Ho6ZnS4 (space group Cmcm) by r2SCAN+rVV10 => volume 22.1 Å³ per atom
CaLaGe2 (space group Amm2) by r²SCAN => volume 25.8 Å³ per atom
defect chalcopyrite mercury gallium telluride by r2SCANh => volume 32.5 Å³ per atom
SrPdSnSb (space group Cmcm) by r2SCAN+rVV10 => volume 26.1 Å³ per atom
Ca4As2O9 (space group P-3c1) by r²SCAN => volume 12.5 Å³ per atom
Li2Cd5O5 (space group P3m1) by r²SCAN => volume 12.9 Å³ per atom
YSb3S6 (space group P21/m) by r2SCAN+rVV10 => volume 23.6 Å³ per atom
beta-diniobium nitride by GGA-PBEsol => volume 13.2 Å³ per atom
Gd3WO6(BO3) (space group P63) by r²SCAN => volume 12.2 Å³ per atom
In4SnS4 (space group Pa-3) by r²SCAN => volume 27.4 Å³ per atom
W2CuAl5 (space group P4/mmm) by r²SCAN => volume 14.5 Å³ per atom
Pt2Ge3 (space group Pnma) by r2SCAN+rVV10 => volume 17.4 Å³ per atom
Tl2Cu2SnTe4 (space group Fmm2) by r²SCAN => volume 29.2 Å³ per atom
Ba2ZrS4 (space group I4/mmm) by r²SCAN => volume 28.2 Å³ per atom
cadmium sulphide (space group P63mc) by r²SCAN => volume 25.3 Å³ per atom [experiment: CdS (F-43m): volume 24.81 Å³/atom (diffraction)]
double perovskite calcium magnesium tungstate by r2SCAN+rVV10 => volume 11.4 Å³ per atom [experiment: volume 11.60 Å³/atom (293 K, diffraction)]
SrFe4Sb12 (space group Im-3), no spin by r²SCAN => volume 22.6 Å³ per atom
Na2Sn3O7 (space group Pnma) by HSE => volume 12.8 Å³ per atom
Ba2InO3F (space group P4/nmm) by r²SCAN => volume 17.4 Å³ per atom
Fe5Ir3 (space group R-3m) by r2SCAN+rVV10 => volume 13.1 Å³ per atom
Y2AlSi2 (space group Immm) by r²SCAN => volume 20.4 Å³ per atom [experiment: volume 20.17 Å³/atom (diffraction)]
BiInTe2 (space group R-3m) by r2SCAN+rVV10 => volume 32.8 Å³ per atom
LuTa3O9 (space group P21), non-spin-polarized by r²SCAN => volume 12.1 Å³ per atom
ThRhGa (space group P-62m) by r²SCAN => volume 20.3 Å³ per atom
Zr4AlN2 (space group P63/mmc) by GGA-PBEsol => volume 16.1 Å³ per atom
Cu2ZnSiSe2S2 (space group P1) by r²SCAN => volume 19.4 Å³ per atom
V3Sn (space group Pm-3n) by r²SCAN => volume 15.9 Å³ per atom [experiment: volume 15.44 Å³/atom (diffraction)]
Ta2Te (space group P4/nmm) by rev-vdW-DF2 => volume 21.6 Å³ per atom
Mn2Fe3Al3 (space group Immm) by r²SCAN => volume 13.1 Å³ per atom
Ag2MgGeO4 (space group Pc) by r²SCAN => volume 13.8 Å³ per atom
ZrNi3Ga2 (space group P6/mmm) by r²SCAN => volume 13.8 Å³ per atom
Ba2Bi (space group I4/mmm) by r2SCAN+rVV10 => volume 44.3 Å³ per atom